Ti2NiAu (P4mm), biaxially strained by +2.4% in the (100) plane | DFT-r2SCAN | lattice constant c: 6.170 Å | density: 9.486 g/cm³ | mean distance to the nearest neighbour: 2.636 Å | shortest distance from Ti to its first shell of neighbours: 2.529 Å | longest distance from Ti to its first shell of neighbours: 3.349 Å | strain normal to the (100) plane: -2.830 %
Ba2HfO4 (I4/mmm) | DFT-r2SCAN | lattice constant c: 13.48 Å | density: 7.390 g/cm³ | mean distance to the nearest neighbour: 2.247 Å | mean distance from Hf to its 6 nearest neighbours: 2.083 Å
ordered Ga0.5Al0.5O (R-3m), under uniaxial strain of +2.4% in the [1-100] direction | DFT-r2SCAN | lattice constant c: 18.15 Å | density: 5.102 g/cm³ | mean distance to the nearest neighbour: 1.931 Å | shortest distance from Al to its first shell of neighbours: 1.890 Å | longest distance from Al to its first shell of neighbours: 1.922 Å | mean transverse strain: -0.337 %
3R-CuAlO2, biaxially strained by -1% in the (11-20) plane | DFT-r2SCAN | lattice constant c: 16.80 Å | density: 5.213 g/cm³ | mean distance to the nearest neighbour: 1.857 Å | shortest distance from Cu to its first shell of neighbours: 1.848 Å | longest distance from Cu to its first shell of neighbours: 1.848 Å | strain normal to the (11-20) plane: 0.558 %; vs observed: unstrained CuAlO2 (3-layer polytype, R-3m): a = 2.86, c = 16.94 Å (powder); unstrained CuAlO2 (rhombohedral, R-3m): density 5.104 g/cm³ (X-ray)
KClF6 (R-3), under uniaxial strain of +0.75% in the [11-20] direction | DFT-r2SCAN | lattice constant c: 7.100 Å | density: 2.773 g/cm³ | mean distance to the nearest neighbour: 1.930 Å | shortest distance from F to its first shell of neighbours: 1.795 Å | longest distance from F to its first shell of neighbours: 1.796 Å | mean transverse strain: -0.161 %
ordered RbAgSe0.5Te0.5 (P-6m2), biaxially strained by -1% in the (10-10) plane | DFT-HSE06 | lattice constant c: 10.12 Å | density: 5.078 g/cm³ | mean distance to the nearest neighbour: 3.020 Å | shortest distance from Se to its first shell of neighbours: 2.711 Å | longest distance from Se to its first shell of neighbours: 2.730 Å | strain normal to the (10-10) plane: 0.590 %
SnAs2O6F2 (P-3m1) | HSE06+D3 (remark: doubtful: two programs disagree under rVV10) | lattice constant c: 6.139 Å
BaAgGe3 (Fmm2) | DFT-r2SCAN | lattice constant c: 10.55 Å | density: 6.676 g/cm³ | mean distance to the nearest neighbour: 2.823 Å | mean distance from Ag to its 5 nearest neighbours: 2.654 Å